Computed values

Al2 Fe3 Si3 in P-1, Li_Al (15-fold site), sublattice concentration 1/8 | DFT-PBEsol | calculated gap between filled and empty levels 0.000 eV
Au1 Ba2 Sb1, (110)-oriented slab, slab thickness of about 12 Å, indexed in the ordered cell, Sb atoms nearest the surface replaced with As | DFT-r2SCAN | ionization potential 2.95 eV
Al3 As1 B1 P3 in Pmm2, (100) slab, film thickness 9.2 Å | N12-SX | ionization potential 5.48 eV
Cu1 La1 Y2 in P4/mmm | MACE-MPA-0 (machine-learned potential) | bulk modulus 46 GPa
RuSn2 in I4/mcm, In substituting for Sn, 1 in 16 | BEEF-vdW | density of states within about 0.4 eV of the Fermi level 0.681 states/eV per atom
Br2 Cl4 Cs2 Te1 in I4/mmm, (100) slab, film thickness 15.1 Å | HISS | ionization potential 7.00 eV
PtO2 in Pa-3 | vdW-DF3-opt2 | calculated band gap 0.00 eV [lab value: PtO2 (P-3m1): band gap = 1.8 eV (nanostructure, quoted from Jin et al.)]
ZnCuO2 in P4/mmm | RPA@r²SCAN (remark: doubtful: it includes the strain energy of another functional's geometry) | energy of mixing from ZnO and CuO in the Fm-3m structure 16.41 meV/atom
Sc2Zr2Se3S3 in Pm | mBEEF | density of states within about 0.4 eV of the Fermi level 0.263 states/eV per atom | energy of mixing from ScZrSe3 and ScZrS3 in the P-6c2 structure 4.046 meV/atom
YMnSiN, (100) film, about 7 Å thick (on the ordered crystal's own axes) | HISS (remark: doubtful: this k-mesh is coarse for a metal) | work function 3.77 eV
MgV2O4 in Imma, Al substituting for Mg, 1 in 4 | DFT-PBEsol | density of states within about 0.4 eV of the Fermi level 0.460 states/eV per atom | spin polarisation near the Fermi level 81.68 % | net spin moment of the cell 16.97 μB | largest spin moment on one atom 1.769 μB
Ra1 S3 Sr2 in P-3m1, (10-10) slab, film thickness 11.3 Å | HISS | electron affinity 2.44 eV
Mg1 Rh1 Zr2 in P4mm, (110) slab, film thickness 6.8 Å | DFT-HSE06 | calculated band gap 0.00 eV
Al2 As6 B1 Ga3 in Cm | PET-OMAD-S (machine-learned potential) | elastic Debye temperature 349.2 K
Au9 Cu1 in P2/m | PET-OMat-S (machine-learned potential) (remark: doubtful) | shear modulus (Hill average) 13.92 GPa | Young's modulus (Hill average) 40.38 GPa | highest zone-centre vibration of the computed cell 169.9 cm⁻¹ | Poisson's ratio (Hill average) 0.451 | longitudinal speed of sound in a polycrystal 2.970 km/s | transverse speed of sound in a polycrystal 0.892 km/s
Al1 Co1 Hf1 Ru1 in F-43m, (110) slab, film thickness 8.6 Å | DFT-PBEsol | work function 4.42 eV